HSE06+D3(BJ) run on In2CS [R3m] finished: theoretical minimum direct energy gap = 0.410 eV
PW91 run on rutile HfO2 [P42/mnm] finished: theoretical minimum direct energy gap = 3.974 eV [experimental value: HfO2 (monoclinic, P21/c): smallest direct gap = 5.61 eV (powder, 300 K, diffuse reflectance)]
HSE06@PBE run on Ta2O5 [Pmm2] finished: theoretical minimum direct energy gap = 4.475 eV [experimental value: Ta2O5 (Amm2): band gap = 4.0 eV (powder, diffuse reflectance)]
RPBE run on Sc2Se2Te [I-4m2] finished: theoretical minimum direct energy gap = 0.497 eV